DFT results

Calculations on ilmenite CdSnO3 [R-3] (-1% biaxial strain in the (0001) plane) with HSE06@PBE yield a theoretical band gap of 2.78 eV. In experiments on unstrained CdSnO3 (ilmenite, R-3), the band gap is 3.07 eV.

Calculations on MgSiO3 [C2/m] with optB88-vdW yield a theoretical band gap of 4.55 eV. In the lab, MgSiO3 (enstatite, Pbca) shows a band gap of 8.8 eV (300 K, normal-incidence specular reflectance).

With PBE+D3(BJ), we obtain for sodium bismuth sulfide (NaBiS2) [R-3m] a theoretical band gap of 1.50 eV. In experiments on NaBiS2 (alloy, Fm-3m), the band gap is 1.4 eV (nanostructure, optical absorption).

Calculations on WMoSeSTe2 [P3m1] with HSE06@PBE yield a theoretical band gap of 0.74 eV.

With PBE, we obtain for ScAlO3 [Cm] (+2% biaxial strain in the (100) plane) a theoretical band gap of 3.92 eV.

Calculations on GeSi3O8 [P2/m] (+2% uniaxial strain along [100]) with PBEsol yield a theoretical band gap of 3.78 eV.

With PBE, we obtain for Cs2Rb2Se3S3 [Cm] a theoretical band gap of 0.99 eV.

Calculations on CaCH2S3Cl [C2/m] with r2SCAN yield a theoretical band gap of 0.62 eV.

Calculations on PbK4Te3 [I4/mcm] with PBE0 yield a theoretical band gap of 2.21 eV.

Calculations on Cd4SnSiO8 [I-4] (+1.5% uniaxial strain along [001], other dimensions held) with HSE06@PBE yield a theoretical band gap of 2.51 eV.

Calculations on MoSi2-type Ni2Ta (at 10 GPa) with PBE yield a theoretical band gap of 0.00 eV.

With r2SCAN, we obtain for Hf5ZrN6 [P-6m2] a theoretical band gap of 0.00 eV.

With PBE, we obtain for ZnCdO2 [Cm] (using the MgZnO2 cell parameters) a theoretical band gap of 0.31 eV.

Calculations on ZnMgO2 [P3m1] (ε_[0001] = -1%, uniaxial) with HSE06@PBE yield a theoretical band gap of 3.49 eV. In the lab, Mg0.5Zn0.5O (alloy) shows a band gap of 4.5 eV (film).

Calculations on Sr2IrNiO6 [I4/m] (at 4 GPa) with PBE yield a theoretical band gap of 0.00 eV.

With PBE, we obtain for GaInPAs [Pmm2] (remark: doubtful: the gap is so narrow that the bands may be crossed or inverted) a theoretical band gap of 0.07 eV.

Calculations on Sn2Cs2Cl3Br3 [P4mm] (-0.8% biaxial strain parallel to (110)) with PBEsol yield a theoretical band gap of 0.57 eV. Experimentally, unstrained CsSnCl1.5Br1.5 (alloy, Pm-3m) has a band gap of 2.26 eV (diffuse reflectance).

Calculations on hexagonal ReB2 [P63/mmc] (at 2 GPa) with r2SCAN yield a theoretical band gap of 0.00 eV.

Calculations on alpha-cobalt sulfate (without spin polarization) with PBE yield a theoretical band gap of 0.00 eV.

Calculations on a sheet of TiSSe (on the lattice of ZrSSe) with HSE06 yield a theoretical band gap of 1.18 eV.

With r2SCAN, we obtain for InFeNP [Pmm2] (+1.5% biaxial strain in the (001) plane) a theoretical band gap of 0.00 eV.

Calculations on YNaGe2O6 [P4/mmm] (at 4 GPa) with GW (G0W0 from PBE) yield a theoretical band gap of 3.29 eV.

With rSCAN, we obtain for Ti2GeSi3 [P2/c] a theoretical band gap of 0.00 eV.

With LDA, we obtain for Ga2In2Se3Te [P3m1] (sheared by +2.4% between the [11-20] and [0001] axes) a theoretical band gap of 0.00 eV.

With rVV10, we obtain for ZrMg4N4 [P-43m] a theoretical band gap of 2.43 eV.

With rev-vdW-DF2, we obtain for 1T-tantalum diselenide (-0.75% biaxial strain parallel to (0001)) a theoretical band gap of 0.00 eV. Experiment gives unstrained TaSe2 (P63/mmc) a band gap of 0 eV (a metal, no gap).

With HSE06@PBE, we obtain for NaIO2Cl2 [Cmcm] a theoretical band gap of 4.10 eV.

Calculations on SnPb4Se5 [R-3m] with LDA (remark: doubtful: so small a gap may close between the k-points) yield a theoretical band gap of 0.07 eV.

With HSE06@PBE, we obtain for GaRbH4 [I-4m2] (sheared by +4.5% between the [001] and [110] axes) a theoretical band gap of 4.95 eV.

With HSE06@PBE, we obtain for h-boron nitride a theoretical band gap of 4.81 eV. When BN (P63/mmc) is measured, the band gap is 6.4 eV (hexagonal, approximate).

With HSE06@PBE, we obtain for Sn2ZnMgO6 [R3] a theoretical band gap of 3.78 eV.

With PBE+D3, we obtain for InTe [R3m] a theoretical band gap of 0.22 eV. Experimentally, InTe (I4/mcm) has a band gap of 0.22 eV (polycrystal, optical absorption).